First-principles data

Calculations on Na2MnSnO4 [P2/m] (spins alternating (001) planes) with r2SCAN meta-GGA yield a net magnetization of 0.00 Bohr magnetons per atom.
With WC, we obtain for MnB<sub>4</sub> [Immm, orthorhombic] a net magnetization of 0.11 Bohr magnetons per atom.
In experiments on Ni0.5Mn0.5Al (alloy, Pm-3m), the saturation moment per atom is 0.385 μB (4 K, vibrating sample magnetometry). Calculations on MnNiAl<sub>2</sub> [P4/mmm, tetragonal] with LDA+SOC yield a net magnetization of 0.53 Bohr magnetons per atom.
With rMS-RPBEl, we obtain for NbRuCo4 [F-43m] a net magnetization of 1.15 Bohr magnetons per atom.
With HSE06 hybrid DFT, we obtain for Pu4SeS3 [Pm-3m] (+2.4% biaxial strain in the (001) plane, other dimensions held) a net magnetization of 2.93 Bohr magnetons per atom.
With WC, we obtain for Y₂CoWO₆ [R3̄] a net magnetization of 0.30 Bohr magnetons per atom.
Calculations on K<sub>4</sub>Na<sub>5</sub>Fe<sub>3</sub>F<sub>18</sub> [P-3m1, trigonal] with PBE+U yield a net magnetization of 0.50 Bohr magnetons per atom.
Calculations on GdNiO2 [P4/mmm] (at 4 GPa) with DFT (PBEsol) yield a net magnetization of 1.73 Bohr magnetons per atom.
With DFT (PBEsol), we obtain for FeMnPt<sub>3</sub>Ni [P4mm, tetragonal] (pressure: 6 GPa) (remark: not the ground state) a net magnetization of 0.98 Bohr magnetons per atom.
With DFT-LDA, we obtain for Mn<sub>2</sub>Au<sub>3</sub> [I4/mmm, tetragonal] (biaxial ε<sub>∥</sub> = +1%, (001) plane) a net magnetization of 1.56 Bohr magnetons per atom.
Calculations on Cs2ReF6 [P-3m1] (-0.75% biaxial strain in the (0001) plane) with DFT (PBEsol) yield a net magnetization of 0.33 Bohr magnetons per atom.
With DFT (PBEsol), we obtain for PuSi<sub>2</sub> [P6/mmm, hexagonal] (remark: not the ground state) a net magnetization of 1.80 Bohr magnetons per atom.
With PBEsol+SOC, we obtain for Sr<sub>2</sub>FeWO<sub>6</sub> [Fm-3m, cubic] (FM spin arrangement) a net magnetization of 0.15 Bohr magnetons per atom.
Calculations on K<sub>3</sub>RhO<sub>4</sub> [I4/mmm, tetragonal] with r2SCAN meta-GGA yield a net magnetization of 0.25 Bohr magnetons per atom.
With r2SCAN meta-GGA, we obtain for CoNiFe6 [Cmmm] (+4.5% shear strain between [010] and [100]) a net magnetization of 2.34 Bohr magnetons per atom.
With r2SCAN meta-GGA, we obtain for MoMnCl<sub>5</sub> [C2/c, monoclinic] a net magnetization of 0.29 Bohr magnetons per atom.
With HSE06 hybrid DFT, we obtain for Ba<sub>2</sub>LaCoO<sub>6</sub> [Fm-3m, cubic] a net magnetization of 0.20 Bohr magnetons per atom.
With r2SCAN meta-GGA, we obtain for FeAlO<sub>4</sub> [P2<sub>1</sub>/c, monoclinic] (remark: not the ground state) a net magnetization of 0.50 Bohr magnetons per atom.
Calculations on HoPo [I4/mmm, tetragonal] (biaxial ε<sub>∥</sub> = +1%, (001) plane) with HSE03 (remark: doubtful: the cells may be in different spin or electronic states, so their differences needn't come from the stated change) yield a net magnetization of 0.01 Bohr magnetons per atom.
With r²SCAN+rVV10, we obtain for Fe3SnTe2 [P63/mmc] a net magnetization of 1.23 Bohr magnetons per atom.
Calculations on FeBi<sub>2</sub>PbO<sub>6</sub> [R3, rhombohedral] (ordering with R3 symmetry, 29% of pairs unlike) with r2SCAN meta-GGA yield a net magnetization of 0.42 Bohr magnetons per atom.
Calculations on CoPt<sub>2</sub>Cu<sub>3</sub> [Pmmm, orthorhombic] (biaxial ε<sub>∥</sub> = +0.5%, (001) plane) with PBEsol+SOC yield a net magnetization of 0.39 Bohr magnetons per atom.
With r²SCAN-L, we obtain for PuGe<sub>3</sub> [P4/mmm, tetragonal] a net magnetization of 0.00 Bohr magnetons per atom.
With HISS, we obtain for FeCo<sub>3</sub>Ag [Cmcm, orthorhombic] a net magnetization of 1.77 Bohr magnetons per atom.